CdTe, (110) facet, 7.0 Å slab by PBE0@PBE -> theoretical bandgap energy 2.85 eV [experiment: bulk CdTe (sphalerite, F-43m): band gap = 1.5 eV (at Γ)]
CuO (space group P4_2/mmc) by SevenNet-l3i5 (machine-learned potential) -> volume 11.1 Å³/atom [experiment: CuO (C2/c): volume = 10.13 Å³/atom (diffraction)]
Co2Fe (space group P-6m2), (11-20) facet, 6.1 Å slab by LDA -> net spin moment 1.98 μB/atom
SnPb4Se5 (space group I4/mmm) by PBEsol -> ΔEf -0.52 eV per atom
rutile VO2 (space group P4_2/mnm), (100) facet, 4.6 Å slab by PBEsol (remark: doubtful) -> mean distance to the closest neighbouring atom 1.775 angstrom, separation of the film's two opposite outermost atomic planes 4.215 angstrom, closest atom–atom distance 1.772 angstrom
Ti5CN4 (space group I4/m) by PBEsol -> electronic density of states near the Fermi level (within about 0.4 eV) 0.378 states/eV per atom
GaInAsSb (space group P3m1) by PBE -> length of lattice vector a 4.372 angstrom, c-axis lattice parameter 7.205 angstrom
FeRuSr2O6 (space group Fm-3m) by revPBE (remark: not the ground state) -> electronic density of states near the Fermi level (within about 0.4 eV) 0.649 states/eV per atom, spin polarization near the Fermi level 23.47 %, maximum site-projected spin moment 3.648 μB
MgZnO2 (space group R3m) by PBE -> length of lattice vector a 3.270 angstrom, c-axis lattice parameter 15.91 angstrom, theoretical density 4.114 g/cm^3, mean distance to the closest neighbouring atom 1.991 angstrom, closest atom–atom distance 1.985 angstrom
GaMnNi2 (space group I4/mmm), (100) facet, 5.7 Å slab by PBE -> net spin moment 1.09 μB/atom
Co2Hf3Ge3 (space group Cmcm), (001) facet, 19.7 Å slab by SevenNet-l3i5 (machine-learned potential) -> surface energy γ 1.36 J/m^2
Cu2LaGe2 (space group I4/mmm) by PBEsol (remark: doubtful: it includes the strain energy of another functional's geometry) -> ΔEf -0.59 eV per atom
Ge3Sn2SiN8 (space group Pm) by PBE (remark: doubtful) -> hole effective mass (harmonic mean over directions) 5.765 mₑ
AlGaSc2O6 (space group R3), neutral Sc-on-Ga antisite defect, 40-atom supercell, referenced to the pure elements by PW91 (remark: doubtful: it includes the strain energy of another functional's geometry) -> defect formation energy -4.29 eV
VBi2AsO8 (space group C2), neutral vanadium-on-Bi antisite defect (site 2 of 2), cell size N_atoms = 24 by PBE -> cell spin magnetic moment 2 μB
Sb2Se3, I-on-Se substitution (site 1 of 3) in a sheet, 16.7% I doping by r2SCAN (remark: doubtful) -> ionization potential (IP) 4.68 eV
ordered ZnS0.5Se0.5 (space group R3m) by LDA -> theoretical bandgap energy 1.30 eV
Sn2Ge2Te3Se, two-dimensional structure by r2SCAN (remark: doubtful: it includes the strain energy of another functional's geometry) -> E_mix (reference: SnGeSe2 and SnGeTe2 sheets of the same type) 13.86 meV per atom
In2AlAs2Sb (space group Imm2), neutral Sb vacancy, 30-atom cell by PBEsol0 -> theoretical width of the largest electronic gap close to EF 0.811 eV, theoretical E_gap (HOMO-LUMO) 0.538 eV, cell spin magnetic moment 1 μB, maximum site-projected spin moment 0.042 μB
rh-In2O3, (0001) facet, 4.9 Å slab by HSE06@PBE -> ionization potential (IP) 6.78 eV [experiment: In2O3 (Ia-3): ionisation energy = 8.15 eV]
NbTa3N4O4 (space group P1) by PBEsol -> theoretical density 9.881 g/cm^3, mean distance to the closest neighbouring atom 2.018 angstrom, length of lattice vector a 4.957 angstrom, b lattice parameter 5.025 angstrom, c-axis lattice parameter 5.176 angstrom, mean nearest-neighbour (NN) distance of tantalum for a coordination number of 7 2.087 angstrom
CuHFCl (space group R3m), two-dimensional structure, 3L by PBE+D3(BJ) (remark: doubtful) -> work function 9.47 eV
Ta2RuCo (space group P4/mmm) by PBEsol (remark: not the ground state) -> net spin moment 0.31 μB/atom
ordered MgS0.25Se0.75 (space group R3m) by B3LYP -> theoretical width of the largest electronic gap close to EF 4.271 eV, theoretical E_gap (HOMO-LUMO) 4.271 eV
AlGa2ScN4 (space group Cm) by PBE -> Hill-averaged shear modulus GH 127.9 GPa, modulus of elasticity (Hill average) 318.4 GPa, frequency of the highest optical mode at Γ in the computed cell 660.0 cm⁻¹, formation energy referenced to the C2/m phases of Sc3AlN4 and Ga3AlN4 2.204 meV per atom, Voigt-Reuss-Hill Poisson ratio ν_VRH 0.245, longitudinal wave speed cL in a polycrystal 8.211 km/s
zinc-blende CuBr, (110) facet, 8.1 Å slab by revPBE -> theoretical bandgap energy 1.63 eV [experiment: bulk CuBr (F-43m): band gap = 2.94 eV (298 K)]
GeSi5N8 (space group I-4), neutral N vacancy (next to 1 Ge and 2 Si), 28-atom cell by revPBE -> theoretical width of the largest electronic gap close to EF 1.205 eV, theoretical E_gap (HOMO-LUMO) 0.322 eV
GeS2 (space group P4_2/nmc) by PBE+D3(BJ) -> ΔEf -0.41 eV per atom [experiment: GeS2 (phase not stated): formation enthalpy = -125.4 kJ/mol (298 K)]
VTaN2 (space group P-6m2), neutral C interstitial, cell size N_atoms = 36 by revTPSS (remark: doubtful: the average over energy may be far from the value at the Fermi level itself, and can even change the other way) -> electronic density of states near the Fermi level (within about 0.4 eV) 0.186 states/eV per atom
TaAlO4 (space group Cmmm), Si-on-Al substitution, substituted fraction x = 1/4 by PBEsol -> cell spin magnetic moment 0.968 μB, maximum site-projected spin moment 0.300 μB
MoSeTe, Br substituting for Te (site 1 of 2) in a sheet, 8.33% Br by r2SCAN -> thickness between the outermost atoms 3.917 angstrom, average distance from the dopant site to its 3 nearest neighbors 2.583 angstrom, relative variation of the area per atom -0.206 %
ordered Ga0.5Al0.5N (space group P3m1), (11-20) facet, 4.8 Å slab by HSE06@PBE -> theoretical bandgap energy 2.72 eV